Simulation summary

DFT (PBE) gives a (11-20)-oriented Sn3Ge surface [P3m1] (hydrogen-terminated film, 9.1 Å thick) an ionization potential (IP) of 4.72 eV. DFT (r2SCAN) predicts that a (11-20)-oriented CdHg2Te3 surface [P3m1] (film 9.2 angstroms in thickness) has an ionization potential (IP) of 5.27 eV. PBE+D3(BJ) predicts that a (0001)-oriented alpha-quartz SiO2 surface [P3221] (film 5.5 angstroms in thickness) has an ionization potential (IP) of 8.39 eV. Experimentally, SiO2 (amorphous) has an ionisation energy of 9.4 eV. hybrid DFT (HSE06) gives a nanosheet of beta-GaS (3L) an ionization potential (IP) of 6.33 eV. When GaS (P63/mmc) is measured, the ionisation energy is 6.5 eV. HSEsol gives a (11-20)-oriented YAlN2 surface [P3m1] (film 6.9 angstroms in thickness) an ionization potential (IP) of 4.29 eV. hybrid DFT (HSE06) gives the (110) surface of ZnTe [F-43m] (6.4 Å film) an ionization potential (IP) of 5.69 eV. As measured, it has an ionisation energy of 5.75 eV ((110) face). PBE+D3(BJ) gives a nanosheet of BiTeCl [P63mc] (3L) (remark: doubtful) an ionization potential (IP) of 6.85 eV. DFT-LDA predicts that a (0 1 0)-oriented YScN2 surface [C2/m] (film 8.3 angstroms in thickness) has an ionization potential (IP) of 2.81 eV. optB88-vdW predicts that a nanosheet of graphite (C) [P63/mmc] (4L) has an ionization potential (IP) of 4.62 eV. In experiments on C (graphene, P6/mmm), the ionisation energy is 4.6 eV (monolayer). DFT (r2SCAN) predicts that a (11-20)-oriented InAlPAs surface [R3m] (film 8.2 angstroms in thickness) has an ionization potential (IP) of 5.58 eV. DFT (PBE) predicts that a (11-20)-oriented In2GaAlSb4 surface [R3m] (film 11.4 angstroms in thickness) has an ionization potential (IP) of 4.60 eV. DFT (PBE) gives a (10-11)-oriented Rb2O surface [R-3m] (film 7.3 angstroms in thickness) an ionization potential (IP) of 1.83 eV.